At the PBEsol level, a (110)-oriented TiNb surface (space group Pm3̄m) (13.7 Å thick layer) shows a WF of 4.61 eV. At the r2SCAN level, a neutral O interstitial in Y2In3Al3N8 (space group P-4) (32-atom cell, from the pure elements) shows a defect formation energy of -0.26 eV. At the r2SCAN level, Pb substituting for Mo in W3Mo (space group C2/m) (1 in 8) (remark: doubtful) shows a substitutional energy of 2.80 eV. According to PBEsol+DMFT, neutral antisite Nb on the Au sublattice (NbAu) in NbCo₄Au (space group F4̄3m) (24 atoms per supercell) has a largest paramagnetic-state d-shell local moment at long times of 0.469 μ_B and a largest instantaneous d-shell magnetic moment of 1.759 μ_B. At the rev-vdW-DF2 level, NbSn₂Te₄Se₂ (space group C2/m) shows a density of states within about 0.4 eV of the Fermi energy of 0.479 states/eV per atom. At the LDA level, a neutral Ca vacancy (VCa) in Na₃Ca₃AlP₄ (space group P6₃mc) (44 atoms per supercell, pure elements as reference) (remark: doubtful: it includes the strain energy of another functional's geometry) shows a defect formation energy of 4.41 eV. According to HSE06+D3, a sheet of ZrPt2S6 (space group C2/m) (2 layers) (remark: doubtful: the cells may differ in a second way, such as a distortion that only some of them made, so their differences needn't come from the stated change) has a theoretical smallest direct gap of 2.188 eV. At the SCAN level, an Y atom occupying a Ca lattice site (YCa) in CaMgAl₄ (space group F4̄3m) (1 of 8 replaced) (remark: doubtful) shows a density of states within about 0.4 eV of the Fermi energy of 0.524 states/eV per atom. According to r2SCAN, a Co atom occupying a Fe lattice site (CoFe) in FePt₂Ni (space group P4/mmm) (Co doping level: 12.5%) has a density of states within about 0.4 eV of the Fermi energy of 0.636 states/eV per atom, an electron spin polarization in an energy window around EF of -54.37 %, a net spin magnetic moment per cell of 38.8 μ_B and a max. atomic spin moment ms of 3.407 μ_B. Experimentally, undoped CuGaS2 (I-42d) has a band gap of 2.5 eV (10 K, free-exciton photoluminescence). According to HSE06, a Rh atom occupying a Ga lattice site (RhGa) in chalcopyrite CuGaS₂ (1 of 8 replaced) has a theoretical largest spacing between adjacent energy levels near the Fermi level of 0.934 eV and a theoretical E_LUMO − E_HOMO of 0.000 eV. At the HSE06 level, a Ga atom occupying a Pd lattice site (GaPd) in PdSnSe₃ (space group C2/m) (1 of 6 replaced) (remark: doubtful) shows a theoretical largest spacing between adjacent energy levels near the Fermi level of 0.487 eV. At the PBEsol level, a (110)-oriented Sc₄WRu₅ surface (space group P4/mmm) (6.6 Å thick layer) shows a surface formation energy of 2.32 J/m^2. At the r2SCAN+SOC level, a neutral Nb vacancy in Ti2NbRh3 (space group P4/mmm) (24-atom cell, from the pure elements) (remark: doubtful: it includes the strain energy of another functional's geometry) shows a defect formation energy of 2.19 eV. According to PBEsol, a Ta atom occupying a Zr lattice site (TaZr) (8-fold site) in Zr₅GaSn₃ (space group P6₃/mcm) (1 of 20 replaced) has a substitutional energy of 0.94 eV. According to r2SCAN, a Pb atom occupying an As lattice site (PbAs) in LaRhAsO (space group P4/nmm) (1 of 8 replaced) has a density of states within about 0.4 eV of the Fermi energy of 0.397 states/eV per atom. According to PBEsol, a neutral N vacancy (VN) (site 3 of 6) in TaW₃Mo₂N₆ (space group P3m1) (48 atoms per supercell, pure elements as reference) has a defect formation energy of 1.53 eV. According to rev-vdW-DF2, a (001)-oriented La₂PtPd₂ surface (space group Immm) (4.0 Å thick layer) has a density of states within about 0.2 eV of the Fermi energy of 1.144 states/eV per atom. At the HSE06 level, a neutral B vacancy (VB) in RbZn₂BO₃Br₂ (space group R32) (36 atoms per supercell) shows a mean outward relaxation of the nearest neighbours around the defect of 0.180 angstrom and a max. displacement of host atoms of 0.615 angstrom. At the r2SCAN level, a Pb atom occupying an In lattice site (PbIn) in HInO₂ (space group P2₁3) (1 of 8 replaced) shows a unit-cell edge length a of 5.398 angstrom, an average distance from the dopant site to its 6 nearest neighbors of 2.348 angstrom and a change in average atomic volume of 3.086 %. At the HSE06 level, a P atom occupying a N lattice site (PN) (4-fold site) in Ba₅TaN₄F₂ (space group Cm) (1 of 12 replaced) shows a substitutional energy of -0.07 eV. According to PBEsol, neutral antisite Cd on the Sn sublattice (CdSn) in ordered CdSn₀.₅Ge₀.₅As₂ (space group I4̄2m) (32 atoms per supercell, pure elements as reference) has a defect formation energy of 0.70 eV. At the PBEsol level, a Hf atom occupying a Zr lattice site (HfZr) in ScZrF₆ (space group Fm3̄m) (1 of 4 replaced) shows a density of states within about 0.4 eV of the Fermi energy of 0.535 states/eV per atom. At the SOGGA level, an Y atom occupying a Ti lattice site (YTi) in 1T-TiSe₂ (1 of 9 replaced) shows a density of states within about 0.4 eV of the Fermi energy of 0.294 states/eV per atom. According to HSE06, a (110)-oriented Ru₂AlSi surface (space group P4/mmm) (4.1 Å thick layer) (remark: doubtful: it includes the strain energy of another functional's geometry) has a surface formation energy of 2.49 J/m^2. According to r2SCAN+SOC, Ba2Sr2Bi2S (space group I4/mmm) has a theoretical Eg of 0.49 eV. According to r2SCAN+SOC, the (010) surface of TiTaMo3 (space group Fmm2) (9.1 Å film) has a density of states within about 0.2 eV of the Fermi energy of 0.942 states/eV per atom. At the r2SCAN level, ordered ZnGa₁.₅Al₁.₅ (space group Immm) shows a unit-cell edge length a of 3.939 angstrom, a unit-cell parameter b of 3.943 angstrom, a c-axis lattice parameter of 16.51 angstrom, a crystallographic density Dx of 5.449 g cm⁻³, an average nearest-neighbour interatomic distance of 2.787 angstrom and a separation of the closest pair of atoms of 2.787 angstrom. At the r2SCAN+D3(BJ)-ATM+SOC level, a Sn atom occupying a Nb lattice site (SnNb) in NbS (space group P3̄m1) (1 of 18 replaced) shows a density of states within about 0.4 eV of the Fermi energy of 0.557 states/eV per atom. At the PBEsol level, Hf₈Ti₄Os₃Ru (space group I4/mmm) shows an enthalpy of formation of -0.27 eV atom⁻¹. According to PBEsol, a (111)-oriented PuRh₃ surface (space group Pm3̄m) (6.8 Å thick layer) has a density of states within about 0.2 eV of the Fermi energy of 4.137 states/eV per atom. According to optB88-vdW, the (100) surface of Cs2PdHgCl6 (space group I4/mmm) (11.1 Å film) has a valence band maximum below the vacuum level of 6.02 eV. At the PBEsol level, Hf₃MnN (space group Cmcm) shows a density of states within about 0.4 eV of the Fermi energy of 0.878 states/eV per atom, a polycrystalline shear modulus in the Voigt-Reuss-Hill approximation of 77.58 GPa, a Young's modulus (Voigt–Reuss–Hill average) of 204.5 GPa, a ν_VRH of 0.318, a longitudinal sound velocity vl (polycrystalline) of 4.691 km/s and a polycrystalline transverse sound velocity of 2.422 km/s.